Simulation summary

## cubic PuSb (space group Pm-3m, cubic)
DFT (PBEsol) results
net moment: 2.74 μB/atom
measured: PuSb (Fm-3m): saturation moment per atom 0.34 μB (single crystal, 5 K, SQUID magnetization)

## tetragonal MgO<sub>12</sub>Sr<sub>3</sub>Zr<sub>4</sub> (space group P-42m, tetragonal)
HSE06 hybrid DFT results
calculated smallest direct gap: 5.378 eV

## cubic Cu<sub>9</sub>NTe<sub>3</sub> (space group Pm-3m, cubic)
HSE06 hybrid DFT results
calculated band gap: 0.00 eV

## tetragonal MoN<sub>3</sub>TiZr (space group I4mm, tetragonal)
MACE-MPA-0 (machine-learned potential) results
elastic constant C44: 71.09 GPa
Poisson's ratio (Hill average): 0.321
longitudinal speed of sound in a polycrystal: 7.408 km/s
transverse speed of sound in a polycrystal: 3.807 km/s
elastic Debye temperature: 572.2 K